Computed values

orthorhombic ordered Sc0.625In0.375N (Pmm2) was studied in PET-OMat-S (machine-learned potential), where its modulus of rigidity (Hill average) equals 111.6 GPa, its Hill Young's modulus EH equals 277.3 GPa, its Hill-averaged Poisson ratio equals 0.243, its isotropic aggregate VP equals 7.494 km/s, its transverse wave speed cT in a polycrystalline solid equals 4.368 km/s and its elastic-constant Debye temperature TD equals 628.5 K.
Within GGA-PBEsol, tetragonal Cs2PbSnCl6 (P4/m) (-2% uniaxial strain along [110]) is found to have a calculated band gap Eg of 1.24 eV.
Within PET-MAD-S 1.6+D3(BJ) (machine-learned potential), Rb2CsScF6 (I4/m) (+1.2% biaxial strain in the (110) plane) is found to have a mean atomic volume of 20.3 Å³/atom.
Within GGA-PBEsol, rhombohedral Zr5C2N3 (R-3m) is found to have a theoretical density of 7.104 g/cm^3, an average nearest-neighbor distance ⟨dNN⟩ of 2.291 Å, an a of 3.257 Å, a c of 39.85 Å and a mean distance between the zirconium site and the 6 closest atoms of 2.303 Å.
Within DFT-LDA, L10 NiCu is found to have a mean atomic volume of 10.5 Å³/atom.
Within PET-OMAD-S (machine-learned potential), orthorhombic Bi2InN3 (Immm) is found to have a lowest zone-center optical phonon frequency (negative if imaginary) of -218.8 cm^-1.
Within RPBE, trigonal Ge2Ga2Te5 (P-3m1) is found to have a calculated band gap Eg of 0.00 eV.
Experiment gives unstrained Ag3AsSe3 (R3c) a = 11.299, c = 8.759 Å (diffraction). rhombohedral Ag3AsSe3 (R3c) (-3% biaxial strain in the (0001) plane) was studied in GGA-PBE, where its a equals 11.08 Å, its c equals 9.876 Å, its theoretical density equals 6.032 g/cm^3, its average nearest-neighbor distance ⟨dNN⟩ equals 2.497 Å, its shortest bond length from Ag to its first coordination sphere equals 2.552 Å and its longest Ag bond length in the first coordination shell equals 2.859 Å.
Within MACE-MPA-0 (machine-learned potential), tetragonal Sr2NbTiO6 (P4/mmm) (remark: without LO-TO splitting) is found to have a highest Γ-point phonon frequency of 562 cm^-1.
Within GGA-PBE, hexagonal GaSc5N6 (P-6m2) (remark: doubtful: it includes the strain energy of another functional's geometry) is found to have a ΔHf of -1.52 eV/atom.
B2 RhAl (Pm-3m) (at 7.5 GPa) was studied in r2SCAN meta-GGA, where its density of states within about 0.2 eV of the Fermi energy equals 0.218 states/eV per atom, its mean Fermi speed equals 6.422 10⁵ m/s, its polarization-averaged intraband plasma energy equals 5.038 eV and its directionally averaged resistivity–mean free path product equals 17.35 10⁻¹⁶ Ω m².
trigonal ordered Mg2Ge0.5Si0.5O4 (P3m1) was studied in GGA-PBEsol, where its hole effective mass (harmonic mean over directions) equals 3.558 mₑ.
monoclinic ordered ZnIn0.5Al1.5O4 (Cm) was studied in MACE-MPA-0 (machine-learned potential) (remark: without LO-TO splitting), where its highest Γ-point phonon frequency equals 669 cm^-1.
Within GGA-PBE, tetragonal WReO6 (P4/mmm) is found to have a theoretical density of 6.972 g/cm^3, an average nearest-neighbor distance ⟨dNN⟩ of 1.900 Å, an a of 3.813 Å, a c of 7.634 Å and a mean distance between the rhenium site and the 5 closest atoms of 1.899 Å.
NiSbTe4 (P2/m) was studied in DFT-LDA, where its density of states within about 0.2 eV of the Fermi energy equals 0.592 states/eV per atom, its modulus of rigidity (Hill average) equals 18.55 GPa and its Hill Young's modulus EH equals 50.16 GPa.
tetragonal LiBaGaP2 (I-4m2) (+2% uniaxial strain along [001]) was studied in MACE-MPA-0 (machine-learned potential), where its mean atomic volume equals 22.2 Å³/atom.